SnCu$_{2}$Ag in No. 38 (+2% biaxial strain in the (100) plane) was studied in SevenNet-0 (machine-learned potential), where its volume per atom equals 16 A^3/atom.
Within DFT-PBEsol, MnTe in No. 194 (-1% biaxial strain in the (0001) plane) (remark: doubtful) is found to have an electronic density of states near the Fermi level (within about 0.2 eV) of 0.405 states/eV per atom.
Within DFT-PBEsol, a sheet of BiSbS3 (+1.5% uniaxial strain in its plane, at right angles to a shortest lattice vector, other dimensions held) (remark: doubtful) is found to have a VBM depth below vacuum of 6.1 eV.
Within DFT-PBE, Ti6ZnSn in P-6m2 (+1% biaxial strain in the (11-20) plane) is found to have a computed VBM–CBM gap of 0.0 eV.
K$_{6}$NBr$_{3}$ in No. 225 was studied in PBE+D3, where its computed VBM–CBM gap equals 0.0 eV.
CuO$_{2}$ in No. 227 was studied in vdW-DF2, where its magnetic moment per atom equals 0.0 μB/atom.
Within vdW-DF-C09, ordered Ga$_{0.8}$Al$_{0.2}$P in No. 160 (+6.75% shear strain between [11-20] and [1-100]) is found to have a m$_{e}$* of 0.38 m0.
CdCl2 in R-3m was studied in DFT (LDA) (remark: without LO-TO splitting), where its highest Γ-point phonon frequency equals 238 cm⁻¹.
A 2D sheet of WSSe (+0.75% biaxial strain in its plane) was studied in DFT-HSE06, where its computed VBM–CBM gap equals 2.2 eV.
Within rev-vdW-DF2, wurtzite InN in No. 186 is found to have a volume per atom of 16 A^3/atom. When InN (P63mc) is measured, the volume is 15.39 Å³/atom (diffraction).
ScBN$_{2}$ in No. 156 was studied in PET-OMAD-S (machine-learned potential) (remark: without LO-TO splitting), where its highest Γ-point phonon frequency equals 1042 cm⁻¹.
zinc-blende AlAs (+3% shear strain between [001] and [110]) was studied in HSE06@PBE, where its computed VBM–CBM gap equals 2.0 eV. Measurements on unstrained AlAs (F-43m) find a band gap of 2.17 eV (298 K).